{"compound": "Ni2SiO4 spinel", "system": "biaxially strained by +3% in the (111) plane", "method": "r²SCAN0", "maximum local spin moment [μB]": 1.764, "measured": "unstrained Ni2SiO4 (Pnma): ordered moment = 2.03 μB (for Ni, 2 K, neutron powder diffraction)"}
{"compound": "ZrMn2O6", "space_group": "No. 162", "system": "2.5 GPa", "method": "r²SCAN0", "remark": "not the ground state", "maximum local spin moment [μB]": 2.925}
{"compound": "Na2CrOCl5", "space_group": "Cm", "method": "SCAN", "maximum local spin moment [μB]": 1.227}
{"compound": "KRhF6", "space_group": "No. 148", "system": "10 GPa", "method": "MS0", "maximum local spin moment [μB]": 1.211}
{"compound": "CaCo2O6", "space_group": "No. 162", "system": "uniaxial strain ε = +0.75% along [11-20]", "method": "HSE12s", "remark": "doubtful: the run may have ended in a false, metastable or unconverged electronic or spin state", "maximum local spin moment [μB]": 0.774, "uniaxial stress (+ tensile, − compressive) [GPa]": -4.394}
{"compound": "Ge2NiF6", "space_group": "P-3", "method": "MS1", "maximum local spin moment [μB]": 1.781}
{"compound": "CuMoO4-III", "space_group": "P-1", "system": "-4.5% biaxial strain in the (010) plane, other dimensions held", "method": "r2SCAN", "remark": "not the ground state; doubtful: two programs disagree under PBEsol", "maximum local spin moment [μB]": 0.678, "ΔE vs. the undeformed cell [meV atom⁻¹]": 45.86, "half-trace of the in-plane stress tensor (compression negative) [GPa]": -16.39}
{"compound": "ZnCrF6", "space_group": "No. 148", "system": "uniaxially strained by +2.4% along [0001], zero transverse strain", "method": "PBEsol+U", "maximum local spin moment [μB]": 1.993}
{"compound": "BaMn2Bi2", "space_group": "No. 139", "system": "2 GPa", "method": "BEEF-vdW", "maximum local spin moment [μB]": 3.897, "measured": "BaMn2Bi2 (ThCr2Si2-type, I4/mmm) at ambient pressure: ordered moment = 3.83 μB (single crystal, for Mn, 4 K, single-crystal neutron diffraction)"}
{"compound": "ZrVI6", "space_group": "P-31m", "system": "at 4 GPa", "method": "LDA", "remark": "not the ground state", "maximum local spin moment [μB]": 1.944}
{"compound": "V6CuAu", "space_group": "No. 200", "method": "LDA+SOC", "maximum local spin moment [μB]": 0.002}
{"compound": "Ba2CrTaSO5", "space_group": "No. 107", "method": "HSE06", "remark": "not the ground state", "maximum local spin moment [μB]": 2.674}
{"compound": "MgMn3SeSTe2", "space_group": "Pm", "method": "LDA", "remark": "not the ground state", "maximum local spin moment [μB]": 4.766}
{"compound": "PbMnF6", "space_group": "No. 148", "system": "constrained to the PbReF6 lattice", "method": "HSE06", "remark": "doubtful", "maximum local spin moment [μB]": 2.693}
{"compound": "MoN2F4", "space_group": "No. 2", "system": "uniaxial strain ε = -0.8% along [100]", "method": "r²SCAN+rVV10", "maximum local spin moment [μB]": 1.198, "ΔE vs. the undeformed cell [meV atom⁻¹]": 0.396, "uniaxial stress (+ tensile, − compressive) [GPa]": -1.025}
{"compound": "CdMnSe2", "space_group": "No. 25", "method": "PBE0", "remark": "not the ground state", "maximum local spin moment [μB]": 4.607}
{"compound": "CdI2-type VI2", "space_group": "P-3m1", "system": "+1.5% uniaxial strain along [1-100]", "method": "HSE06+D3", "maximum local spin moment [μB]": 2.702, "ΔE vs. the undeformed cell [meV atom⁻¹]": 1.192, "uniaxial stress (+ tensile, − compressive) [GPa]": 0.757}
{"compound": "CoCr2SnO6", "space_group": "No. 146", "method": "HISS", "maximum local spin moment [μB]": 2.684}
{"compound": "Rb2MnCl5Br", "space_group": "No. 107", "method": "PBEsol+U", "maximum local spin moment [μB]": 3.442}
{"compound": "Fe2Ga2S5", "space_group": "P-3m1", "method": "r²SCAN+rVV10", "remark": "not the ground state", "maximum local spin moment [μB]": 3.562}
{"compound": "Eu4SeTe3", "space_group": "No. 166", "method": "r²SCAN+SOC", "maximum local spin moment [μB]": 6.525, "largest orbital moment magnitude on any atom [μB]": 0.202}
{"compound": "kagome-staircase Ni3V2O8", "method": "LDA+U", "maximum local spin moment [μB]": 1.684, "measured": "ordered moment = 2.28 μB (single crystal, for Ni, 0.1 K, single-crystal neutron diffraction)"}
{"compound": "CdMnTe2", "space_group": "Pmm2", "system": "on the lattice of CdZnTe2", "method": "r2SCAN", "maximum local spin moment [μB]": 4.554}
{"compound": "MgMnC2O6", "space_group": "No. 148", "method": "LDA", "maximum local spin moment [μB]": 4.818}